Calculated properties

| crystal | space group | system | lab value | functional | remark | volume per atom [A^3/atom] |
|---|---|---|---|---|---|---|
| CaFeNiSi<sub>2</sub> | I-4m2 | - | - | PBEsol | - | 15 |
| α-zinc phosphide | P4<sub>2</sub>/nmc | at 10 GPa | Zn3P2 (P42/nmc) at ambient pressure: volume = 18.59 Å³/atom (diffraction) | PBEsol | - | 16 |
| LaScAl<sub>2</sub>O<sub>6</sub> | Imm2 | +0.8% biaxial strain in the (001) plane | - | r²SCAN | - | 10 |
| WPtNi<sub>2</sub>Al<sub>4</sub> | R3m | +2.25% uniaxial strain along [11-20] | - | PET-OMAD-S (machine-learned potential) | - | 13 |
| K<sub>2</sub>PdF<sub>3</sub>I | Amm2 | - | - | SevenNet-l3i5 (machine-learned potential) | - | 22 |
| Ba<sub>4</sub>Mg<sub>3</sub>Zn | P4/mmm | +2.4% biaxial strain in the (001) plane | - | PET-MAD-S 1.6 (machine-learned potential) | - | 41 |
| TiVGe2 | Pmm2 | - | - | LDA | - | 14 |
| Sn<sub>6</sub>SiGe<sub>3</sub> | Imm2 | at 1 GPa | - | HSE06 | - | 29 |
| Zr4Ni4LiAg | P4/mnc | - | - | PBEsol | - | 16 |
| GeSi<sub>2</sub>O<sub>6</sub> | C222 | - | - | r²SCAN | - | 15 |
| CsAuO | I4/mmm | - | volume = 26.54 Å³/atom (diffraction) | optB88-vdW | - | 27 |
| HgCd<sub>3</sub>Te<sub>4</sub> | R3m | - | - | PET-MAD-S 1.6 (machine-learned potential) | - | 35 |
| Zr<sub>4</sub>Ru | R-3m | - | - | SevenNet-0 (machine-learned potential) | doubtful: it relaxed to a cell whose proportions differ from the given one's by over 8% | 21 |
| CoPt2Cu3 | Pmmm | - | - | SevenNet-l3i5 (machine-learned potential) | - | 13 |
| copper cadmium tin sulfide | P1 | - | - | MACE-MPA-0 (machine-learned potential) | - | 22 |
| zirconium germanate | I4<sub>1</sub>/amd | - | ZrGeO4 (I41/a): volume = 10.41 Å³/atom (diffraction) | MACE-MPA-0 (machine-learned potential) | - | 12 |
| LaCo6As2 | P4/mmm | - | - | PBEsol | - | 14 |
| Bi4As2Se3 | P-3m1 | -0.75% uniaxial strain along [1-100] | - | HSE06+D3 | - | 28 |
| Rh | R-3m | at 6 GPa | Rh (Fm-3m) at ambient pressure: volume = 13.75 Å³/atom (diffraction) | PBEsol | - | 13 |
| Ni<sub>2</sub>Au<sub>4</sub>Cu<sub>3</sub>Sn<sub>3</sub> | P3m1 | - | - | PBEsol | - | 16 |
| Ce1 F6 K2 | P-62m, #189 | - | - | r²SCAN | - | 15 |
| tetradymite-type Bi<sub>2</sub>Te<sub>2</sub>Se | R-3m | +1.5% uniaxial strain along [11-20] | - | rVV10 | - | 34 |
| Ru<sub>6</sub>CoCu | Pm-3 | - | - | MACE-MPA-0 (machine-learned potential) | - | 14 |
| lead(II) oxide | Amm2 | - | PbO (P4/nmm): volume = 19.83 Å³/atom (295 K, diffraction) | B1WC | - | 24 |